Compound  Symmetry  System  Theory  Remark  Magnetic moment per atom [Bohr magnetons per atom]  experimental value
Li2EuGeS4  I-42m  (100) plane strained biaxially by +1.5%  GGA-PBEsol  -  0.88  -
FePt2Ni  Pmmm  -  WC  -  1.01  -
Sc3CoPt2  P4/mmm  (001) plane strained biaxially by -0.75%  GGA-PBEsol  doubtful  0.08  -
Sr3NiO4  R-3c  -  GGA-PBEsol  -  0.25  -
TiCo  Pm-3m  -2.4% strain applied along the [111] axis  PBEsol+SOC  doubtful  0.33  -
VMnAl2  P4/mmm  -  HSE  -  0.95  -
RuNi3Pt2  P3m1  with the lattice vectors of RuNi3Cu2  BLYP  -  0.24  -
Ag3CuRu2  Amm2  (001) plane strained biaxially by -1.5%  GGA-PBEsol  -  0.00  -
Fe6GaTl  P4/mmm  (001) plane strained biaxially by +0.75%  r²SCAN  -  1.91  -
Mn3AuN  P-4m2  +1.5% biaxial strain in the (110) plane  GGA-PBEsol  -  0.00  -
SrFe2Se6  P-31m  -  MS0  -  0.48  -
Ag2FeCuBi2O8  P-4  -  HSE  -  0.21  -
Ru7Co  R-3m  -  PBEsol+SOC  -  0.21  -
Mo3Se2S2  C2/m  on the lattice of Bi3Se2S2  r²SCAN  -  1.43  -
Ba2LaRuO6  R-3  +3% strain applied along the [0001] axis  MGGAC  -  0.30  -
TlNiGaF6  P312  -  TPSS  -  0.22  -
C12H10CuN12  P-1  (001) plane strained biaxially by -1.5%  rVV10  -  0.03  -
Fe2AlB2 MAB phase  -  moments aligned in the same direction  PBEsol+SOC  -  0.47  Fe2AlB2 (Cmmm): net moment 0.48 μB/atom (at 2 K, by magnetometry, on a single crystal)
FeNi8Cu2  C2/m  -  GGA-PBEsol  -  0.63  -
CeP5  P21/m  -  PBEsol+SOC  -  0.01  -
BaFePtO6  P-31c  -  r²SCAN  -  0.23  -
MoMnFeZn  F-43m  with the lattice vectors of MoMnFeAl  GGA-PBEsol  -  0.22  -
Cr2SSe2  R-3m  -  HSE  -  1.20  -
HoSH  P-6m2  with the lattice vectors of HoSeH  LDA  -  1.32  -
Co2NiAl  Fm-3m  +0.8% strain applied along the [111] axis  BEEF-vdW  -  0.67  -
Fe5Ga  P-3m1  -  BEEF-vdW  -  1.96  -
TiV3Pb2Ge2  P3m1  -  r²SCAN  -  0.50  -
La2MnCo3P4  P-4m2  with the lattice vectors of La2MnIr3P4  HISS  -  0.65  -
PuNi3  Pm-3m  -  HSE  doubtful  1.16  -
ScCo2Ga  Cmcm  -  r²SCAN  -  0.46  ScCo2Ga (Fm-3m): saturation moment per atom 0.125 μB (at 4.2 or 5 K)
MnAgGa2  P4/mmm  -  GGA-PBEsol  -  0.54  -
TiNiFe2Ir2Al2  P-4m2  -  WC  not the ground state  0.36  -